First-principles data

## Ti2NbVO8 (titanium niobium vanadium oxide) [Cmm2], under 6 GPa
DFT (PBEsol) results
volume per atom: 10.3 Å³/atom

## kesterite Cu2ZnSnS4
PET-OMat-S (machine-learned potential) results
volume per atom: 20.3 Å³/atom
observed: volume 20.02 Å³/atom (293 K, diffraction)

## Ge2Si [Imm2]
PET-OMAD-S (machine-learned potential) results
volume per atom: 21.7 Å³/atom

## t-ZrO2
DFT (PBE) results
volume per atom: 11.5 Å³/atom
observed: volume 11.16 Å³/atom (diffraction)